At the GGA-PBEsol level, HfZrTi2N4 (Pmmm) shows an atomic volume of 10.6 Å³ per atom.
According to r2SCAN+rVV10, 1T-PtTe2 has an atomic volume of 25.0 Å³ per atom. Experiment gives it a volume of 24.43 Å³/atom (diffraction).
According to SevenNet-l3i5 (machine-learned potential), TaNbNi6 (Pmm2) (+1.5% biaxial strain in the (100) plane) has an atomic volume of 12.5 Å³ per atom.
At the GGA-PBE level, NiSi2 (Fm-3m) (under 16 GPa pressure) shows an atomic volume of 12.3 Å³ per atom. Measurements on NiSi2 (Fm-3m) at ambient pressure find a volume of 13.17 Å³/atom (diffraction).
At the PET-OMAD-S (machine-learned potential) level, Pb2STe (R-3m) (-0.5% biaxial strain in the (11-20) plane) shows an atomic volume of 29.3 Å³ per atom.
According to LDA, Sr2ZrTiO6 (P4/mmm) has an atomic volume of 12.7 Å³ per atom.
According to LDA, Sc2GaAl2N5 (R-3m) has an atomic volume of 9.4 Å³ per atom.
At the GGA-PBE level, VTi2NiSi4 (Pm) shows an atomic volume of 13.9 Å³ per atom.
According to GGA-PBEsol, cubic K2TeBr6 has an atomic volume of 33.3 Å³ per atom. Measurements on it find a volume of 34.47 Å³/atom (diffraction).
At the LDA level, ordered Mg0.5Zn0.5O (R-3m) shows an atomic volume of 9.2 Å³ per atom.
At the GFN1-xTB (tight binding) level, CuAu-ordered Al0.5Ga0.5As (P-4m2) shows an atomic volume of 22.8 Å³ per atom.
According to rigid-ion Morse (force field), orthorhombic SrZrO3 (Pnma) (+1.5% (001) biaxial strain) has an atomic volume of 14.3 Å³ per atom. In the lab, unstrained SrZrO3 (Pnma) shows a volume of 13.79 Å³/atom (diffraction).